DFT results

rock-salt zinc oxide | HSE06@PBE | computed bandgap: 2.7 eV [measured: ZnO (P63mc): band gap = 3.2 eV (bulk)]
zinc silicon nitride (ZnSiN₂) in P3m1, +1% biaxial strain in the (0001) plane | HSE06@PBE | computed bandgap: 2.2 eV
N2 Na1 Ta1 in R-3m | HSE06@PBE | computed bandgap: 2.4 eV
Al2 B1 Ga1 N4 in I-42m, -0.8% biaxial strain in the (100) plane | HSE06@PBE | computed bandgap: 4.3 eV
zinc-blende GaAs in F-43m, at 1 GPa | HSE06@PBE | computed bandgap: 1.4 eV [measured: GaAs (F-43m) at ambient pressure: band gap = 1.37 eV (surface-barrier photoresponse)]
YNiBC in P4/nmm | DFT-PBE | computed bandgap: 0.0 eV [measured: band gap = 0 eV (a metal, no gap)]
CsCl-type CaPd | DFT (LDA) | computed bandgap: 0.0 eV
body-centered tetragonal indium, +2.4% uniaxial strain along [100], other dimensions held | DFT (LDA) | computed bandgap: 0.0 eV [measured: unstrained In (I4/mmm): band gap = 0 eV (a metal, no gap)]
KTaO3 in Pm-3m, -4.5% uniaxial strain along [001], other dimensions held | HSE06@PBE | computed bandgap: 3.9 eV [measured: unstrained KTaO3 (Pm-3m): band gap = 3.6 eV (powder, diffuse reflectance absorption spectroscopy)]
NaN3 in R-3m, +3% uniaxial strain along [0001], other dimensions held | HSE06@PBE | computed bandgap: 5.2 eV
HfTiWC2 in R3m | DFT-PBEsol | computed bandgap: 0.0 eV
theta-TaN in P-6m2, at 12 GPa | DFT-PBE | computed bandgap: 0.0 eV [measured: TaN (ε, hexagonal, P-62m) at ambient pressure: band gap = 0 eV (a metal, no gap)]
As2 Ca1 Pd2 in I4/mmm | DFT (LDA) | computed bandgap: 0.0 eV [measured: band gap = 0 eV (ThCr2Si2 type, collapsed tetragonal, a metal, no gap)]
body-centered cubic tin | PBE+D3(BJ) | computed bandgap: 0.0 eV [measured: Sn (α, Fd-3m): band gap = 0.0 eV (0 K)]
bismuth oxysulfide (Bi₂O₂S) in P-3m1 | HSE06@PBE | computed bandgap: 2.4 eV
rock-salt CsF in Fm-3m, at 4 GPa | GLLB-SC | computed bandgap: 10.2 eV [measured: CsF (Fm-3m) at ambient pressure: band gap = 10.0 eV]
Ga1 In2 N3 in P-3m1, on the lattice of Sc2GaN3 | BLYP | computed bandgap: 0.5 eV
Al2 As2 Ga1 P1 in P3m1 | HSE06@PBE | computed bandgap: 1.9 eV
GeSiC2 in R3m, -3.6% biaxial strain in the (11-20) plane | revTPSS | computed bandgap: 0.0 eV
titanium nickel tin (TiNiSn) in F-43m, on the lattice of HfNiSn | PBEsol0 | computed bandgap: 1.2 eV
Zn4SeO3 in P-43m | DFT-PBE | computed bandgap: 0.0 eV
B3 beryllium telluride, +1.2% biaxial strain in the (110) plane | GW (G₀W₀@PBE) | computed bandgap: 2.7 eV [measured: unstrained BeTe (F-43m): band gap = 2.8 eV]
Be1 S2 Zn1 in P3m1, +1% uniaxial strain along [0001] | GW (G₀W₀@PBE) | computed bandgap: 4.3 eV
Sb1 Ta3 in Pm-3n | DFT (LDA) | computed bandgap: 0.0 eV [measured: band gap = 0 eV (a metal, no gap)]
Na2Te in Fm-3m, at 3 GPa | HSE06@PBE | computed bandgap: 3.2 eV
zinc-blende boron phosphide in F-43m, -2.4% uniaxial strain along [111] | DFT-PBEsol | computed bandgap: 0.9 eV [measured: unstrained BP (zinc blende, F-43m): band gap = 2.02 eV (single crystal, 298 K, indirect, photo-emf at Au contact)]
Al1 In1 N2 in P3m1, +1.6% biaxial strain in the (0001) plane | GW (G₀W₀@PBE) | computed bandgap: 1.9 eV [measured: Al0.5In0.5N (alloy, wurtzite, P63mc): optical gap = 2.56 eV (film, sputtered on sapphire, degenerate n-type 10^20-10^21 cm-3, Burstein-Moss shifted)]
As1 Rb1 Sn1 in P6₃mc, on the lattice of KSnAs | DFT-PBEsol | computed bandgap: 0.4 eV
magnesium oxide (MgO) in Fm-3m, +2.25% shear strain between [001] and [110] | hybrid DFT (HSE06) | computed bandgap: 6.3 eV [measured: unstrained MgO (Fm-3m): band gap = 7.7 eV (approximate)]
wurtzite magnesium selenide in P6₃mc, at 6 GPa | HSE06@PBE | computed bandgap: 4.0 eV [measured: MgSe (zincblende, F-43m) at ambient pressure: band gap = 4.0 eV]
K2S in Fm-3m | PW91 | computed bandgap: 2.5 eV
Al1 N1 Ti2 in P6₃/mmc | WC | computed bandgap: 0.0 eV [measured: band gap = 0 eV (MAX phase, a metal, no gap)]